{"compound": "ScSe3Y", "space_group": "Pnma", "method": "r²SCAN+rVV10", "calculated direct band gap [eV]": 0.36}
{"compound": "BeO4RbV", "space_group": "F-43m", "method": "HSE06", "calculated direct band gap [eV]": 5.12}
{"compound": "Br8Li6Pd", "space_group": "Fm-3m", "method": "r2SCAN", "calculated direct band gap [eV]": 1.00}
{"compound": "S4TaTl3", "space_group": "P-43m", "method": "HSEsol", "calculated direct band gap [eV]": 2.13, "mass per unit volume [g/cc]": 5.52, "experiment": "S4TaTl3 (I-43m): band gap = 2.7 eV (optical absorption edge)"}